{"formula": "trigonal ordered In₀.₅Al₀.₅As₀.₅Sb₀.₅", "sg": "P3m1", "xc": "DFT (LDA)", "average DOS within approximately ±0.4 eV of the Fermi level [states/eV per atom]": 0.079}
{"formula": "orthorhombic MnVO₄(100) surface", "sg": "Cmmm", "case": "9.4 Å slab", "xc": "DFT (PBEsol)", "net magnetization [μB/atom]": 0.61}
{"formula": "monoclinic ordered In₀.₇₅Ga₀.₂₅N(010) surface", "sg": "Cm", "case": "8.6 Å slab", "xc": "SCAN", "remark": "doubtful: it includes the strain energy of another functional's geometry", "surface energy per unit area [J m⁻²]": 1.51}
{"formula": "monoclinic Ni₃Te₂", "sg": "P2₁/m", "xc": "DFT (PBE)", "V/N [Å^3/atom]": 17.7, "experimental value": "volume = 17.41 Å³/atom (diffraction)"}